DFT results

We ran DFT (r2SCAN) on Ta₃SiC₄ [P-43m] (+3% [001] uniaxial strain, lateral dimensions fixed) and found that its density of states within about 0.2 eV of the Fermi level is 0.525 states/eV per atom, its energy relative to the unstrained cell is 11.00 meV/atom and its uniaxial stress, positive in tension is 8.862 GPa. We ran MACE-MPA-0 (machine-learned potential) on ScBP₂ [Cm] (remark: without LO-TO splitting) and found that its highest zone-center phonon is 876 cm⁻¹. We ran optB88-vdW on Ge2BiSb3Te8 [R3m] (+1.5% biaxial strain in the (0001) plane, other dimensions held) and found that its energy relative to the unstrained cell is 4.108 meV/atom and its mean in-plane stress, positive in tension is 1.276 GPa. When Ni3AgInBi [P3m1] is calculated with DFT (PBEsol), the density of states within about 0.2 eV of the Fermi level is 0.451 states/eV per atom, the Drude plasma energy (mean over directions) is 4.604 eV, the Drude plasma energy (in the basal plane) is 4.988 eV, the Drude plasma energy (along c) is 3.721 eV, the resistivity times mean free path, ρλ (mean over directions) is 13.29 10⁻¹⁶ Ω m² and the resistivity times mean free path, ρλ (in the basal plane) is 11.54 10⁻¹⁶ Ω m². We ran DFT (r2SCAN) on Ba₃CuVO₆ [C2/c] and found that its largest spin moment on one atom is 0.970 μB. We ran DFT (PBEsol) on Pb₃ZrTi₂O₉ [Pmm2] (remark: doubtful) and found that its electron effective mass is 1.07 electron masses. We ran PET-OMAD-S (machine-learned potential) on MgCdTe₂ [R3m] and found that its volume is 34 Å³ per atom. We ran DFT (PBE) on RuIr₃Si₈ [C2/m] and found that its volume is 16 Å³ per atom. When K4CdP2 [R-3m] is calculated with DFT (PBEsol), the formation energy is -0.3 eV per atom. We ran DFT (PBE) on Si₃CGe₂ [P3m1] ((0001) plane strained biaxially by -1.5%) and found that its density of states within about 0.2 eV of the Fermi level is 0.156 states/eV per atom. We ran r²SCAN+rVV10 on PdS2 [P-3m1] and found that its density of states within about 0.2 eV of the Fermi level is 0.284 states/eV per atom and its mean Fermi velocity is 4.296 10⁵ m/s. As measured, unstrained Zr2N2S (P63/mmc) has a volume of 14.47 Å³/atom (diffraction). We ran PET-MAD-S 1.6 (machine-learned potential) on beta-Zr₂N₂S (-3% axial strain in the [1-100] direction) and found that its volume is 14 Å³ per atom. We ran MACE-MPA-0 (machine-learned potential) on In₃Na₅O₄ [Cmmm] and found that its shear modulus (Hill average) is 28.50 GPa, its Young's modulus (Hill average) is 68.53 GPa, its Poisson's ratio (Hill average) is 0.202, its longitudinal speed of sound in a polycrystal is 4.293 km/s, its transverse speed of sound in a polycrystal is 2.623 km/s and its elastic Debye temperature is 332.2 K. When Mo2Co [Fm-3m] (at 5 GPa) is calculated with DFT-LDA, the density of states within about 0.2 eV of the Fermi level is 1.329 states/eV per atom and the mean Fermi velocity is 3.313 10⁵ m/s. When BaSrHf2O6 [P4/mmm] (-1% uniaxial strain along [001]) is calculated with DFT (PBE), the electron effective mass is 0.48 electron masses. We ran DFT (PBE) on delta′-dititanium nitride (+1.6% biaxial strain parallel to (001), zero out-of-plane strain) and found that its mean distance to the nearest neighbour is 2.049 Å, its shortest distance from N to its first shell of neighbours is 2.049 Å and its longest distance from N to its first shell of neighbours is 2.114 Å.